{"compound": "rutile germanium oxide", "method": "rev-vdW-DF2", "elastic constant C33 [GPa]": 477.9, "elastic constant C44 [GPa]": 130.4, "Poisson's ratio (Hill average)": 0.237, "longitudinal speed of sound in a polycrystal [km/s]": 7.937, "transverse speed of sound in a polycrystal [km/s]": 4.662, "elastic Debye temperature [K]": 719.2, "measured": "C33 599.4 GPa (single crystal, ultrasonics), C44 161.5 GPa (rutile structure, 298 K), Poisson's ratio 0.26 (tetragonal), longitudinal speed of sound 8.56 km/s (rutile, 293 K, Hill average of single-crystal elastic constants, ultrasonic pulse), transverse speed of sound 4.9 km/s (rutile, 298 K), Debye temperature 773.3 K (rutile, 293 K, from elastic constants, Hill average of single-crystal elastic constants, ultrasonic pulse)"}
{"compound": "ordered CdSe0.5Te0.5", "space_group": "P3m1", "system": "(0001) in-plane biaxial strain of -0.8%", "method": "PET-OMat-S (machine-learned potential)", "volume [Å³/atom]": 32.8}
{"compound": "ordered Al0.75Ga0.25N", "space_group": "Pm-3m", "system": "at 12 gigapascals", "method": "GGA-PBEsol", "lattice constant a [Å]": 4.037, "density [g/cm³]": 5.217, "mean distance to the nearest neighbour [Å]": 2.018, "shortest distance from N to its first shell of neighbours [Å]": 2.018, "longest distance from N to its first shell of neighbours [Å]": 2.018, "change in volume [%]": -4.191}
{"compound": "Na2Zn2O3", "space_group": "P2_1/c", "system": "(100) in-plane biaxial strain of -2.4%", "method": "CHGNet 0.3.0 (machine-learned potential)", "energy relative to the unstrained cell [meV/atom]": 4.478, "mean in-plane stress, positive in tension [GPa]": -2.296}
{"compound": "HfWO5", "space_group": "I4mm", "method": "HSE03", "calculated smallest direct gap [eV]": 2.677}
{"compound": "ordered PbZr0.5Ti0.5O3", "space_group": "Fm-3m", "method": "GGA-PBE", "formation energy [eV/atom]": -2.39}
{"compound": "NiSiH6", "space_group": "P4/mmm", "method": "rev-vdW-DF2", "volume [Å³/atom]": 8.5}
{"compound": "RbYOSe", "space_group": "Pmm2", "method": "HSEsol", "calculated band gap [eV]": 1.59}
{"compound": "ordered Sn0.5Ge0.5N", "space_group": "Ima2", "system": "(001) in-plane biaxial strain of +1%", "method": "PBE0@PBE", "remark": "doubtful: the step to a band edge, which was taken from another method's bands, may not hold here", "calculated band gap [eV]": 2.15}
{"compound": "Mn6RuPtN2", "space_group": "P4/mmm", "method": "MACE-MPA-0 (machine-learned potential)", "formation energy [eV/atom]": -0.30}
{"compound": "Li2HgSiTe4", "space_group": "I-42m", "method": "r2SCAN meta-GGA", "formation energy [eV/atom]": -0.55}
{"compound": "CdZnSi", "space_group": "P-6m2", "system": "at 12 gigapascals", "method": "GGA-PBEsol", "density of states within about 0.2 eV of the Fermi level [states/eV per atom]": 0.336}
{"compound": "B4P2AsSb", "space_group": "Cm", "method": "GGA-PBEsol", "hole mass (harmonic mean over directions) [m_e]": 0.259, "shear modulus (Hill average) [GPa]": 125.6, "Young's modulus (Hill average) [GPa]": 290.6, "Poisson's ratio (Hill average)": 0.157, "Vickers hardness (empirical estimate) [GPa]": 18.97}
{"compound": "TiNbS3Te", "space_group": "P3m1", "method": "GGA-PBE", "remark": "doubtful: it includes the strain energy of another functional's geometry", "formation energy [eV/atom]": -1.00}
{"compound": "FeRu", "space_group": "Fd-3m", "method": "GGA-PBEsol", "remark": "not the ground state", "density of states within about 0.4 eV of the Fermi level [states/eV per atom]": 1.304, "spin polarisation near the Fermi level [%]": -2.96, "largest spin moment on one atom [μB]": 1.681, "energy relative to the R-3m order [meV/atom]": 0.749, "highest zone-centre vibration of the computed cell [cm⁻¹]": 248.1}
{"compound": "Ge2SSe", "space_group": "P21/m", "method": "LDA (VWN)", "hole mass (harmonic mean over directions) [m_e]": 0.464}
{"compound": "HfNbC2", "space_group": "Imma", "method": "GGA-PBE", "volume [Å³/atom]": 11.9}
{"compound": "Zr2OsCu", "space_group": "P4/mmm", "system": "-1.6% uniaxial deformation along [110]", "method": "GGA-PBE", "remark": "doubtful: the differences between the cells may be largely numerical noise or rounding", "density of states within about 0.2 eV of the Fermi level [states/eV per atom]": 0.802, "mean Fermi velocity [10⁵ m/s]": 3.235}
{"compound": "CuInSe2", "space_group": "Fdd2", "method": "GGA-PBEsol", "volume [Å³/atom]": 24.9, "measured": "CuInSe2 (I-42d): volume 24.29 Å³/atom (diffraction)"}
{"compound": "NbSnS4", "space_group": "Cmmm", "method": "MACE-MPA-0 (machine-learned potential)", "lowest optical phonon at the zone centre (negative if imaginary) [cm⁻¹]": -59.37}
{"compound": "ordered In0.75Ga0.25Sb", "space_group": "P-43m", "method": "r2SCAN+rVV10", "remark": "without LO-TO splitting", "highest zone-center phonon [cm-1]": 194}
{"compound": "ordered Sc0.5In0.25Ga0.25N", "space_group": "R-3m", "method": "GGA-PBEsol", "density [g/cm³]": 6.204, "mean distance to the nearest neighbour [Å]": 2.213, "lattice constant a [Å]": 3.179, "lattice constant c [Å]": 30.32, "mean distance from the Ga site to its 6 nearest neighbours [Å]": 2.180}
{"compound": "Fe7Pt8Ni", "space_group": "Cmmm", "method": "GGA-PBE", "density of states within about 0.4 eV of the Fermi level [states/eV per atom]": 0.814, "spin polarisation near the Fermi level [%]": -37.14, "largest spin moment on one atom [μB]": 2.984}
{"compound": "Ba2TiMoO6", "space_group": "P4/mmm", "system": "-3.6% uniaxial deformation along [110]", "method": "GGA-PBEsol", "lattice constant a [Å]": 3.938, "lattice constant c [Å]": 8.140, "density [g/cm³]": 6.774, "mean distance to the nearest neighbour [Å]": 2.129, "shortest distance from Ti to its first shell of neighbours [Å]": 1.969, "longest distance from Ti to its first shell of neighbours [Å]": 2.017}
{"compound": "mercuric sulfide (HgS)", "space_group": "P6_3mc", "system": "(0001) in-plane biaxial strain of +1.5%", "method": "Stillinger-Weber (force field)", "remark": "without LO-TO splitting", "highest zone-center phonon [cm-1]": 344, "measured": "unstrained HgS (P3121): highest zone-centre phonon 342 cm⁻¹ (Raman and infrared spectroscopy)"}
{"compound": "ZnC6", "space_group": "P6/mmm", "method": "GGA-PBEsol", "density [g/cm³]": 2.151, "mean distance to the nearest neighbour [Å]": 1.740, "lattice constant a [Å]": 4.259, "lattice constant c [Å]": 6.756, "mean distance from the Zn site to its 12 nearest neighbours [Å]": 3.664}
{"compound": "γ-titanium monohydride", "space_group": "P4_2/mmc", "method": "PET-OMat-S (machine-learned potential)", "volume [Å³/atom]": 10.0}
{"compound": "Pt3Sb", "space_group": "I4/mmm", "system": "sheared by +0.75% between the [100] and [001] axes", "method": "GGA-PBE", "remark": "doubtful", "density of states within about 0.2 eV of the Fermi level [states/eV per atom]": 0.185}
{"compound": "BaYMn2O5", "space_group": "P4/mmm", "system": "+2.4% uniaxial deformation along [001]", "method": "GGA-PBEsol", "remark": "not the ground state", "mean transverse strain [%]": -0.302}
{"compound": "CoAuCu2Sn4", "space_group": "P3m1", "method": "PET-OMat-S (machine-learned potential)", "formation energy [eV/atom]": -0.07}
{"compound": "niobium oxydiiodide (NbOI2)", "space_group": "C2", "system": "-3% uniaxial deformation along [001]", "method": "PBE+D3(BJ)", "calculated band gap [eV]": 0.83, "measured": "NbOI2 (C2): optical gap 1.74 eV (nanostructure, 100 nm, optical absorption)"}
{"compound": "ordered MoSe0.75S1.25", "space_group": "Cm", "system": "under biaxial strain of -3.6% in the (100) plane, other dimensions fixed", "method": "DFT-LDA", "remark": "doubtful", "electron effective mass [m_e]": 0.46}